First-principles data

- ordered GaTe0.5Se0.5 (P-6m2, No. 187): rev-vdW-DF2 volume 27.9 Å³ per atom
- Ne (Fm-3m, No. 225): HSE06+BSE energy of the lowest bright exciton 10.78 eV
- Ga2OTi6 (Fm-3m, No. 225): DFT-r2SCAN bulk modulus 146 GPa
- BaCa2CdO8Si2 (P-3m1, No. 164), using the BaCa2MgSi2O8 cell parameters: DFT-r2SCAN mean electron effective mass 0.44 electron masses
- C12H24MnN6O2S4 (P2_1/c, No. 14): Hartree-Fock net magnetic moment 0.10 μB per atom
- Al7As2N2P3 (R3m, No. 160): HLE16 (remark: doubtful: the gap is so narrow that the bands may be inverted) hole mass (harmonic mean over directions) 0.360 m_e
- C2Sc3 (P-3m1, No. 164): PET-MAD-S 1.6 (machine-learned potential) (remark: doubtful: it relaxed to a cell whose proportions differ from the given one's by over 8%) elastic constant C44 68.30 GPa, Poisson's ratio (Hill average) 0.218
- Co5Hf (F-43m, No. 216): LAK theoretical band gap 0.00 eV
- CaCr2O5 (P2_1/m, No. 11): DFT-PBEsol (remark: not the ground state) net magnetic moment 0.01 μB per atom
- GaInS3 (Cmc2_1, No. 36), +1% axial strain in the [001] direction: DFT (LDA) theoretical band gap 1.48 eV [expt.: unstrained GaInS3 (P61): band gap = 2.73 eV (imaging spectroscopic ellipsometry)]
- CoNi5Si3 (Amm2, No. 38): MACE-MPA-0 (machine-learned potential) volume 10.9 Å³ per atom
- ordered Mg0.25Cd0.75S0.25Te0.75 (P3m1, No. 156): PET-OMat-S (machine-learned potential) (remark: without LO-TO splitting) highest zone-center phonon frequency 266 cm⁻¹
- V3Cr3Ge2 (Pmm2), +4.5% shear strain between [010] and [001]: SOGGA density of states within about 0.2 eV of the Fermi level 0.488 states/eV per atom
- AlMn2Si (I4/mmm, No. 139), without spin polarization: RPA@PBEsol (remark: doubtful: it includes the strain energy of another functional's geometry) energy relative to the ferromagnetic start 158.3 meV per Mn atom
- NaScRuH6 (F-43m): PBEsol+DMFT largest lasting moment of a d shell in the paramagnet 0.024 μB, largest instantaneous moment of a d shell 1.294 μB
- Cl2CrF (Immm, No. 71), under biaxial strain of +1% in the (001) plane: SCAN (remark: doubtful) mean electron effective mass 1.24 electron masses
- Pb4Se5Sn (R-3m, No. 166): DFT-r2SCAN volume 29.0 Å³ per atom
- FeNb2O9Sr3 (P-3m1, No. 164): PET-OMat-S (machine-learned potential) lowest optical phonon at the zone centre (negative if imaginary) -43.99 cm⁻¹
- MoSiO2 (P3m1): r2SCAN+rVV10 density 5.659 g/cm³, mean distance to the nearest neighbour 1.887 Å, lattice constant a 2.741 Å, lattice constant c 7.035 Å, mean distance from the Si site to its first shell of neighbours 1.719 Å
- gamma-HZr, under biaxial strain of +1.6% in the (001) plane: PET-MAD-S 1.6 (machine-learned potential) lowest optical phonon at the zone centre (negative if imaginary) 143.8 cm⁻¹
- FeNi5 (P-62m): PET-OMat-S (machine-learned potential) lowest optical phonon at the zone centre (negative if imaginary) 146.5 cm⁻¹
- Al2CoCu6Ru3 (Cm, No. 8): DFT-HSE06 net magnetic moment 0.34 μB per atom
- AlCu2W (P4/mmm, No. 123): DFT-r2SCAN (remark: without LO-TO splitting) highest zone-center phonon frequency 312 cm⁻¹
- Fe2Pt2V (C2/m, No. 12), -2% axial strain in the [010] direction: DFT-PBEsol (remark: doubtful) lattice constant a 8.399 Å, lattice constant b 3.654 Å, lattice constant c 5.977 Å, density 14.02 g/cm³, mean distance to the nearest neighbour 2.602 Å, shortest distance from Fe to its first shell of neighbours 2.607 Å